Within DFT (LDA), a (110) film of In (about 15 Å thick) is found to have an electron work function of 4.12 eV.
Within DFT (LDA), substitutional P on the O site (PO) in tetragonal ZrO$_{2}$ (site fraction 1/16) is found to have a total magnetization of the cell of 1 μ_B and a maximum spin magnetic moment on a single atom of 0.528 μ_B.
Within DFT-PBEsol, the (010) surface of Sc4InN5 (Immm) (6.8 Å film) is found to have a surface energy γ of 1.22 J m-2.
Within rev-vdW-DF2, substitutional Te on the S site (TeS) in ordered PdSe$_{1.5}$S$_{0.5}$ (P2$_{1}$, No. 4) (site fraction 1/4) is found to have a length of lattice vector a of 5.955 angstrom, a length of lattice vector b of 5.873 angstrom, a c-axis length of 7.160 angstrom, an average distance from the impurity site to the 3 nearest atoms of 2.603 angstrom and a volume change per atom of 1.816 %.
Within r²SCAN+D3(BJ), a two-dimensional crystal of PtTe (R$\bar{3}$m, No. 166) (N = 3 layers) is found to have a mean density of states in a window of roughly ±0.2 eV centred on E$_{F}$ of 0.458 states/eV per atom.
The (0 0 1) surface of MgSiO$_{3}$ (C2/m, No. 12) (5.5 Å thick film) was studied in DFT-PBEsol, where its electron affinity equals 3.59 eV.
The (001) surface of lautite (CuAsS) (Pnma) (5.4 Å film) was studied in DFT (r2SCAN), where its mean NN distance equals 2.158 angstrom, its film thickness measured between the outermost atomic centers equals 4.138 angstrom and its shortest interatomic distance d$_{min}$ equals 2.119 angstrom.
Within DFT-PBE, Nb3B2 (P4/mbm) is found to have a length of lattice vector a of 6.212 angstrom and a c-axis length of 3.297 angstrom. In experiments on Nb3B2 (P4/mbm), a = 6.185, c = 3.281 Å (U3Si2 type).
A neutral Ge vacancy defect (VGe) (next to 3 Pd and 6 Ti) in TiPdGe (P31m, No. 157) (supercell size: 27 atoms, reference: pure elements) was studied in DFT-PBE, where its E$_{form}$ equals 2.92 eV.
Within DFT-PBEsol, Ca2Pd2Ge (Fdd2) is found to have a mean density of states in a window of roughly ±0.2 eV centred on E$_{F}$ of 0.324 states/eV per atom.
Within PET-MAD-S 1.6 (machine-learned potential), substitutional Zr on the Ta site (ZrTa) in TiTaAl$_{2}$ (Cmmm, No. 65) (site fraction 1/9) is found to have a substitutional energy of -0.29 eV.
The (0 1 0) surface of Ta$_{3}$Ti (Cmmm, No. 65) (7.0 Å thick film) was studied in DFT (LDA), where its mean density of states in a window of roughly ±0.2 eV centred on E$_{F}$ equals 1.645 states/eV per atom.
Within DFT-PBE, Nb$_{3}$MoCrN$_{5}$ (P3m1, No. 156) is found to have a mean density of states in a window of roughly ±0.4 eV centred on E$_{F}$ of 0.434 states/eV per atom.
Substitutional Bi on the Si site (BiSi) (site 1 of 2) in alpha-Si$_{3}$N$_{4}$ (site fraction 1/12) was studied in r²SCAN+D3(BJ) (remark: doubtful: it includes the strain energy of another functional's geometry), where its substitutional energy equals 8.43 eV.
Within MACE-MPA-0+D3(BJ) (machine-learned potential), HfNCl (R$\bar{3}$m, No. 166) is found to have an average volume per atom of 16.9 Å^3/atom.
Co$_{2}$SbAsS$_{2}$ (P2$_{1}$, No. 4) was studied in DFT-PBE, where its shortest interatomic distance d$_{min}$ equals 2.263 angstrom.
Within MACE-MPA-0+D3(BJ) (machine-learned potential), ordered In$_{0.5}$Al$_{0.375}$Ga$_{0.125}$S$_{0.5}$Se$_{0.5}$ (Pm, No. 6) is found to have a heat of formation of -0.63 eV/atom.
Within DFT (LDA), CsCl-type CeTe is found to have an average volume per atom of 26.5 Å^3/atom. In experiments on CeTe (Fm-3m), the volume is 31.95 Å³/atom (diffraction).
Within hybrid DFT (HSE06), Pb2Sn2S3Se (P1) is found to have a calculated largest energy gap near the Fermi level of 0.250 eV and a calculated electronic gap between occupied and empty levels of 0.250 eV.
Within DFT (r2SCAN), a (101) film of NiFe (about 10 Å thick ({111} on the underlying cubic axes), with Ru for the outermost Fe) is found to have a total magnetic moment per atom of 1.41 Bohr magnetons per atom.
The (1 1 0) surface of β-Zn$_{2}$V$_{2}$O$_{7}$ (10.1 Å thick film) was studied in PET-MAD-S 1.6 (machine-learned potential), where its surface energy γ equals 0.48 J m-2.
ordered Zr$_{0.25}$Ti$_{0.75}$O$_{2}$ (C222, No. 21) was studied in LDA+U, where its effective mass of electrons equals 0.69 m₀.
Within DFT (r2SCAN), GaAl$_{3}$N$_{3}$P (P3m1, No. 156) is found to have a mean density of states in a window of roughly ±0.4 eV centred on E$_{F}$ of 0.053 states/eV per atom.
The (1 0 0) surface of ordered PdGe$_{0.5}$Si$_{0.5}$ (Pmn2$_{1}$, No. 31) (5.2 Å thick film) was studied in DFT-PBE, where its electron work function equals 4.52 eV.